{"formula": "Fr2CdH4", "sg": "I4/mmm", "xc": "SOGGA", "CBM effective mass [mₑ]": 0.28}
{"formula": "D03 Mn3Si", "case": "ε_[001] = -3.6%, uniaxial", "xc": "AM05", "magnetization M [μ_B/atom]": 0.31}
{"formula": "Co2PdSn4", "sg": "R-3m", "xc": "r²SCAN-L", "density of states within about 0.2 eV of the Fermi energy [states/eV per atom]": 0.613}
{"formula": "tetragonal AgCdZr4", "sg": "P4/mmm", "xc": "MACE-MPA-0 (machine-learned potential)", "bulk elastic modulus [GPa]": 85}
{"formula": "MgLu2GeO6", "sg": "R3", "case": "-1.2% biaxial strain in the (0001) plane", "xc": "hybrid DFT (HSE06)", "theoretical band gap [eV]": 6.15}
{"formula": "orthorhombic CaRbCsBrI3", "sg": "Imm2", "case": "in the unit cell of CsRbCaClI3", "xc": "DFT (PBEsol)", "mean high-frequency relative permittivity": 3.263, "static refractive index n(0) averaged over directions": 1.806}
{"formula": "rhombohedral Al3LuO6", "sg": "R3", "xc": "r²SCAN+D3(BJ)-ATM", "static dielectric constant κ": 12.3}
{"formula": "rhombohedral Ga", "sg": "R-3m", "xc": "DFT (r2SCAN)", "V/N [A^3/atom]": 21.7, "experiment": "Ga (Cmcm): volume 18.63 Å³/atom (220 K, diffraction)"}
{"formula": "orthorhombic PtRu2Sc3", "sg": "Cmmm", "case": "in the unit cell of Sc3Ru2Ni", "xc": "DFT (PBEsol)", "dimensionless electron–phonon coupling λel-ph": 0.136, "electron MFP at 300 K [nm]": 25.86}
{"formula": "cinnabar (HgS)", "sg": "P3221", "xc": "PET-OMat-S+D3(BJ) (machine-learned potential)", "V/N [A^3/atom]": 23.7, "experiment": "volume 23.55 Å³/atom (diffraction)"}
{"formula": "tetragonal AgPtW", "sg": "P4/nmm", "case": "(001)-plane biaxial strain: -2.4%", "xc": "r²SCAN+D3(BJ)-ATM+SOC", "V/N [A^3/atom]": 15.5}
{"formula": "Cd2PbS2Te", "sg": "P3m1", "xc": "DFT (LDA)", "V/N [A^3/atom]": 29.7}